- CrSeS [P63mc]: r²SCAN+rVV10 shifted to the HSE06 gap refractive index at long wavelengths 4.48, electronic permittivity 20.1, refractive index at 589 nm 4.42, birefringence at long wavelengths 1.939, birefringence at 589 nm 1.137, onset of direct absorption at 1 per μm 0.76 eV
- Sr2NiRh [R3m]: r²SCAN+rVV10 mean Bader charge (Sr) 0.96 e, mean Bader charge (Ni) -0.64 e, mean Bader charge (Rh) -1.28 e
- LiAg [I41/amd]: r2SCAN meta-GGA formation energy -0.2 eV per atom
- ordered Ta0.875Nb0.125 [I4/mmm]: r2SCAN meta-GGA electrons per atom (filled shells, Ta 5d) 4.0, band centre from the Fermi level (filled shells, Ta 5d) -1.70 eV, electrons per atom (filled shells, Nb 4d) 4.3, band centre from the Fermi level (filled shells, Nb 4d) -1.69 eV
- IrPt2Zn6 [C2/m]: r2SCAN meta-GGA colour CIELAB (L*) 81, colour CIELAB (a*) 0.00, colour CIELAB (b*) 6, colour CIELAB (C*) 6
- CaPtGe [Pnma]: r2SCAN meta-GGA volume 20 Å³ per atom; vs measured: volume 19.59 Å³/atom (diffraction)
- Ba2CuSb3 [Fmmm]: r²SCAN+rVV10 permittivity at 633 nm (ε1) 4.7, permittivity at 633 nm (ε2) 16
- Cs7Np3O6Cl12 [I-43d]: r²SCAN+U site moments (Np) 1.07 μB, site moments (O) -0.06 μB
- PdAg2Au3 [Fddd]: r2SCAN meta-GGA field gradient Vzz (Pd) -1.21 ×10²¹ V/m², field gradient's asymmetry (Pd) 0.97, quadrupole coupling size (Pd) 19.3 MHz, highest NQR line (Pd) 5.14 MHz, field gradient Vzz (Ag) 1.00 ×10²¹ V/m², field gradient's asymmetry (Ag) 0.34
- MgHf2Pt9 [P4/mmm]: r2SCAN meta-GGA formation energy -1.0 eV per atom
- YFeTeO6 [P-31c]: HSE06 hybrid DFT computed band gap 3.9 eV
- Y2NpPuO8 [P-1]: r²SCAN+U sizes of spin moments (with spin-orbit coupling, Np) 1.71 μB, sizes of spin moments (with spin-orbit coupling, Pu) 2.75 μB, net spin moment (with spin-orbit coupling) 4.77 μB per formula unit
- Ni6Zn5Sn [Cmmm]: r2SCAN meta-GGA mean Bader basin volume (Ni) 12.3 Å³, mean Bader basin volume (Zn) 11.4 Å³, mean Bader basin volume (Sn) 15.9 Å³
- ErIr3B2 [P6/mmm]: r2SCAN meta-GGA states at the Fermi level 0.30 per eV per atom
- TbTmGeI2 [P3m1]: r²SCAN+rVV10 shifted to the HSE06 gap refractive index at 589 nm (across c) 2.74, refractive index at 589 nm (along c) 3.21
- YCu8In3 [R3m]: r2SCAN meta-GGA bulk modulus 116 GPa
- Y2TiRh4P3 [P-4m2]: r2SCAN meta-GGA electrons per atom (filled shells, Y 4d) 2.1, band centre from the Fermi level (filled shells, Y 4d) -2.92 eV, electrons per atom (filled shells, Ti 3d) 2.9, band centre from the Fermi level (filled shells, Ti 3d) -2.39 eV, electrons per atom (filled shells, Rh 4d) 8.3, band centre from the Fermi level (filled shells, Rh 4d) -3.35 eV
- C10H10AgN3O5 [P-1]: r2SCAN meta-GGA r2SCAN gap without the coupling 2.90 eV
- ZrCuAl2 [R-3m]: r2SCAN meta-GGA elastic constant (C11) 245 GPa, elastic constant (C12) 57.8 GPa, elastic constant (C13) 76.8 GPa, elastic constant (C33) 248 GPa, elastic constant (C44) 96.4 GPa, elastic constant (C14) -4.5 GPa
- Cs2PbO2 [P-1]: r²SCAN+rVV10 mean Bader charge (Cs) 0.79 e, mean Bader charge (Pb) 1.00 e, mean Bader charge (O) -1.29 e
- BaIn3Bi2 [C2/m]: HSE06 hybrid DFT computed band gap 0.0 eV
- SrSO4 [Pnma]: r2SCAN meta-GGA distance to the next valence band 0.00 eV
- CsNa2CrO4 [I-42m]: r²SCAN+U field gradient Vzz (Cs) -3.40 ×10²¹ V/m², field gradient's asymmetry (Cs) 0.00, quadrupole coupling size (Cs) 0.282 MHz, highest NQR line (Cs) 0.060 MHz, field gradient Vzz (Na) 1.64 ×10²¹ V/m², field gradient's asymmetry (Na) 0.00
- K2Sb2TeS3 [P1]: r²SCAN+rVV10 electron effective mass 0.32 electron masses